formula & symmetry & case & method & remark & top zone-centre optical mode [1/cm] & experiment \\
\hline
Pb5SSe4 & C2/m & - & PET-MAD-S 1.6 (machine-learned potential) & without LO-TO splitting & 177 & - \\
Mg2LaAgF8 & I4/mmm & - & r2SCAN meta-GGA & without LO-TO splitting & 464 & - \\
barium disilicide & P6/mmm & +1% uniaxial strain along [11-20] & MACE-MPA-0 (machine-learned potential) & without LO-TO splitting & 303 & BaSi2 (orthorhombic, Pnma): highest zone-centre phonon = 486 cm⁻¹ (film, Raman microscopy) \\
Li$_6$YLuBi$_4$ & C2/m & - & PET-OMAD-S (machine-learned potential) & without LO-TO splitting & 375 & - \\
CdZn$_5$S$_4$Se$_2$ & P3m1 & +3.38% shear strain between [11-20] and [1-100] & r2SCAN meta-GGA & without LO-TO splitting & 335 & - \\
TiPtAuLi & I-4m2 & on the lattice of TiPtAuCu & PET-MAD-S 1.6 (machine-learned potential) & without LO-TO splitting & 429 & - \\
LaPtSb & I4$_1$md & - & MACE-MPA-0 (machine-learned potential) & without LO-TO splitting & 174 & - \\
CaRuO$_4$ & I4$_1$/a & - & SevenNet-0 (machine-learned potential) & without LO-TO splitting & 781 & - \\
ordered AlP$_{0.5}$As$_{0.25}$Sb$_{0.25}$ & R3m & - & PET-OMat-S (machine-learned potential) & without LO-TO splitting & 423 & - \\
ordered In$_{0.4}$Ga$_{0.6}$P$_{0.6}$As$_{0.4}$ & R3m & - & MACE-MPA-0 (machine-learned potential) & without LO-TO splitting & 349 & - \\
ThNBr & P4/nmm & -0.5% biaxial strain in the (001) plane & DFT (PBEsol) & doubtful: it relaxed to a cell whose proportions differ from the given one's by over 8%; without LO-TO splitting & 560 & - \\
TiW$_4$ & R$\bar{3}$m & - & EAM (force field) & without LO-TO splitting & 303 & - \\